Simulation summary

ordered Cd₀.₆Zn₀.₄S₀.₂Se₀.₈ (space group R3m, No. 160)
functional: r2SCAN
ΔE_f: -0.79 eV per atom

cubic antiperovskite AsMg₃N, under 10 GPa pressure
functional: LDA
calculated direct gap E_g,dir: 1.559 eV

Ag2CdSe4 (space group I41/a), at 2 GPa
functional: rMS-RPBEl
remark: doubtful: the cell's symmetry or starting geometry may have kept it from a lower structure
calculated electronic band gap: 0.00 eV

Al₃Ga₂Hf (space group P-4m2, No. 115)
functional: PBEsol
frequency of the lowest Γ-point optical mode (negative values denote imaginary frequencies): 91.33 1/cm

Mg2Cd3S4Se (space group R3m), -1.5% biaxial strain in the (10-10) plane
functional: TASK
calculated direct gap E_g,dir: 2.729 eV

AlAsBiP (space group P-4m2, No. 115), constrained to the TlAlPAs lattice
functional: HSE06
mean density of states in a window of roughly ±0.2 eV centred on E_F: 0.130 states/eV per atom

AgCaLaPd (space group Amm2, No. 38)
functional: PBEsol
bulk modulus K: 56 GPa

ordered CaCuP₀.₅As₀.₅ (space group P-6m2, No. 187)
functional: LDA
ΔE_f: -0.89 eV per atom

AsNaSn (space group R3m, No. 160)
functional: r2SCAN
electron effective mass: 0.29 m_0

Al₂FH₅ (space group C2, No. 5)
functional: PBEsol
volume: 8.8 A^3/atom

Al₃BN₂P₂ (space group P-4m2, No. 115), (001) in-plane biaxial strain of +2.4%
functional: PBEsol
frequency of the lowest Γ-point optical mode (negative values denote imaginary frequencies): 170.3 1/cm

MgO₆Rh₂ (space group P-31m, No. 162)
functional: PBEsol+DMFT
largest paramagnetic-state d-shell local moment at long times: 0.339 Bohr magnetons
largest unscreened (instantaneous) d-shell local moment: 1.497 Bohr magnetons
effective mass enhancement: 1.237

AgAl₃Cu₂S₆ (space group C2, No. 5)
functional: r2SCAN
electron effective mass: 0.25 m_0

fluorite-type nickel disilicide
functional: LDA
volume: 12.8 A^3/atom
experimental value: volume 13.17 Å³/atom (diffraction)

CdS₂SeZn₂ (space group C222, No. 21), (001) in-plane biaxial strain of +0.5%
functional: HISS
frequency of the lowest Γ-point optical mode (negative values denote imaginary frequencies): 37.58 1/cm

As₄Ga₇Sb₃ (space group R3m, No. 160)
functional: HISS
volume: 24.9 A^3/atom

1T-CrTe2 (space group P-3m1)
functional: LDA (VWN)
mean density of states in a window of roughly ±0.2 eV centred on E_F: 0.577 states/eV per atom
average Fermi velocity: 4.649 10⁵ m/s
DOS spin polarization near E_F: 50.04 %
maximum local spin moment: 2.708 Bohr magnetons

chalcostibite copper antimony disulfide, under 4 GPa pressure
functional: PBEsol
volume: 18.9 A^3/atom
experimental value: CuSbS2 (Pnma) at ambient pressure: volume 20.70 Å³/atom (diffraction)

tungsten dioxide (space group Fm-3m, No. 225), under 15 GPa pressure
functional: mBEEF
calculated electronic band gap: 0.00 eV

ordered RbIBr₀.₅Cl₀.₅ (space group Cm, No. 8), +3.38% [001]/[010] shear strain
functional: PBEsol
remark: without LO-TO splitting
top zone-centre optical mode: 186 1/cm

AsH₂O₆PZr (space group P3, No. 143)
functional: optPBE-vdW
electron effective mass: 2.12 m_0

CdLaYAl (space group F-43m)
functional: PET-MAD-S 1.6 (machine-learned potential)
Hill shear modulus: 26.80 GPa
VRH Young's modulus: 69.38 GPa
elastic constant C11: 79.34 GPa
elastic constant C12: 44.67 GPa
elastic constant C44: 35.89 GPa
Hill-averaged Poisson ratio: 0.294

MoNb₂Ru (space group Fm-3m, No. 225)
functional: r2SCAN
room-temperature resistivity: 11.4 μΩ·cm

InP (space group P63/mmc), at 2 GPa
functional: HSE12s
volume: 20.4 A^3/atom
experimental value: InP (F-43m) at ambient pressure: volume 25.27 Å³/atom (diffraction)